Simulation summary

Compound	Symmetry	Case	Functional	Remark	Result	experiment
TiRhBi	F-43m	-	r2SCAN	-	hole mass (harmonic mean over directions) 0.575 m_e; shear modulus (Hill average) 45.82 GPa; Young's modulus (Hill average) 123.7 GPa; elastic constant C11 201.0 GPa; elastic constant C12 106.1 GPa	-
MoRh2Zn	P4/mmm	-	PBEsol	-	elastic constant C13 187.2 GPa; elastic constant C33 303.9 GPa; elastic constant C44 149.1 GPa; Poisson's ratio (Hill average) 0.289; longitudinal speed of sound in a polycrystal 5.956 km/s; transverse speed of sound in a polycrystal 3.243 km/s	-
chalcopyrite copper indium telluride	-	under biaxial strain of -1.5% in the (110) plane	LDA	-	calculated band gap 0.00 eV	unstrained CuInTe2 (I-42d): band gap 0.95 eV
FeTaSe3	P2_1/m	-	r2SCAN	not the ground state	density of states within about 0.4 eV of the Fermi level 0.379 states/eV per atom; spin polarisation near the Fermi level -59.71 %; largest spin moment on one atom 2.981 μB	-
Ir2Al2Ge	P-3m1	-	r2SCAN	-	density 10.89 g/cm³; mean distance to the nearest neighbour 2.501 Å; lattice constant a 4.153 Å; lattice constant c 5.215 Å; mean distance from the Ir site to its 11 nearest neighbours 2.675 Å	-
Li2CuBi	Cmcm	-	PET-MAD-S 1.6 (machine-learned potential)	without LO-TO splitting	highest zone-center phonon frequency 331 cm⁻¹	-
LiY2AuO2Te2	P-4m2	[100] axis strained uniaxially by +2.4%	PET-OMat-S (machine-learned potential)	without LO-TO splitting	highest zone-center phonon frequency 456 cm⁻¹	-
ZrS2 (zirconium disulfide)	R-3m	under biaxial strain of +1% in the (0001) plane	HSE06+D3(BJ)	without LO-TO splitting	highest zone-center phonon frequency 364 cm⁻¹	unstrained ZrS2 (P-3m1): highest zone-centre phonon 335 cm⁻¹ (Raman at room temperature)